DFT results

Q: What does WC give for CaRuAl₂ (P4/mmm)?
A: The cell volume per atom is 18 Å³ per atom.

Task: estimate the DFT (PBEsol) result for L10 VPt.
Answer: lowest q = 0 optical phonon frequency ν_opt (minus sign if imaginary) 174.9 1/cm

Task: estimate the PET-OMAD-S (machine-learned potential) result for Mg₂Hg₅S₇ (R3m) (+4.5% shear strain between [0001] and [1-100]) (remark: without LO-TO splitting).
Answer: top zone-centre optical mode 355 1/cm

Q: What does hybrid DFT (HSE06) give for Si₂CN₄ (Aea2) (+2.4% uniaxial strain along [100], other dimensions held)?
A: The lowest q = 0 optical phonon frequency ν_opt (minus sign if imaginary) is 120.1 1/cm.

Task: estimate the hybrid DFT (HSE06) result for Na₂Li₂CaP₂ (R-3m).
Answer: calculated energy band gap 1.9 eV

Q: What does r2SCAN+D3(BJ) give for SiGeN₂O (P2₁) (remark: doubtful: it includes the strain energy of another functional's geometry)?
A: The ΔHf is -1.3 eV per atom.

Task: estimate the hybrid DFT (HSE06) result for CaZr2Co2 (I4/mmm).
Answer: ΔHf 0.2 eV per atom

Q: What does DFT (PBEsol) give for Li3ReO4 (I-42m) (at 10 GPa)?
A: The cell volume per atom is 9 Å³ per atom.

Task: estimate the r2SCAN+D3(BJ)-ATM result for LuF₃ (Pm-3m) (started as R-3c).
Answer: energy relative to the Pm-3m phase 0.00 meV atom⁻¹

Q: What does SevenNet-l3i5 (machine-learned potential) give for V2W2CN (I-4m2)?
A: The compression modulus is 267 GPa.

Task: estimate the PET-MAD-S 1.6 (machine-learned potential) result for Cu₂Al₃ (P-3m1) (+2% uniaxial strain along [11-20], other dimensions held) (remark: without LO-TO splitting).
Answer: top zone-centre optical mode 355 1/cm

Q: What does N12 give for NbIr (P4/mmm) (-0.8% biaxial strain in the (110) plane)?
A: The lowest q = 0 optical phonon frequency ν_opt (minus sign if imaginary) is 145.5 1/cm.

Task: estimate the r2SCAN+rVV10 result for GeSi11C2 (R3m) (-1.6% uniaxial strain along [0001]).
Answer: mean density of states in a window of roughly ±0.4 eV centred on EF 0.076 states/eV per atom, strain energy 3.369 meV atom⁻¹ and σ_uniaxial (tensile > 0) -3.933 GPa

Task: estimate the DFT (r2SCAN) result for InAl₂N₃ (P-3m1) (at 1.5 GPa).
Answer: cell volume per atom 10 Å³ per atom

Task: estimate the rVV10 result for In₂Al₂SSe₃ (Cm).
Answer: ΔHf -0.7 eV per atom

Q: What does vdW-DF3-opt2 give for CuGaSTe (P-3m1)?
A: The ΔHf is -0.1 eV per atom.

Task: estimate the HSE06+D3(BJ) result for PdNb₂S₄Se₂ (C2/m) (-1% uniaxial strain along [010]).
Answer: cell volume per atom 19 Å³ per atom

Task: estimate the DFT-LDA result for V2SSeTe2 (P3m1) (remark: doubtful).
Answer: ΔHf -0.6 eV per atom

Task: estimate the optB88-vdW result for MoWS2Se2 (Cm).
Answer: calculated lowest direct band-gap energy E_dir 1.477 eV
Experiment gives MoWS2Se2 (alloy, P63/mmc) an optical gap of 1.74 eV (nanostructure, UV-Vis absorbance).

Task: estimate the HSEsol result for BaAgAl (P4/nmm) (on the lattice of BaAgSn).
Answer: calculated energy band gap 0.0 eV

Task: estimate the SCAN result for L12 Pt3Sn (Pm-3m).
Answer: mean density of states in a window of roughly ±0.2 eV centred on EF 0.293 states/eV per atom and ⟨vF⟩ 3.454 10⁵ m/s

Q: What does DFT (r2SCAN) give for ordered Zn₀.₇₅Hg₀.₂₅S (Amm2)?
A: The average distance between Hg and its 4 nearest neighbours is 2.531 angstrom.

Task: estimate the hybrid DFT (HSE06) result for gamma-CuBr (at 1.5 GPa).
Answer: unit-cell parameter a 5.673 angstrom, crystallographic density Dx 5.218 g/cm^3, average nearest-neighbor distance ⟨dNN⟩ 2.457 angstrom, d_min(Br–first shell) 2.457 angstrom, maximum distance from Br to its first-shell neighbors 2.457 angstrom and volume change -3.577 %
When CuBr (sphalerite, F-43m) at ambient pressure is measured, a = 5.691 Å (298 K). When CuBr (γ, F-43m) at ambient pressure is measured, the density is 5.132 g/cm³ (289 K, pycnometry).

Q: What does DFT (r2SCAN) give for MgBiS₂I (C2/m)?
A: The average distance between I and its 2 nearest neighbours is 2.827 angstrom.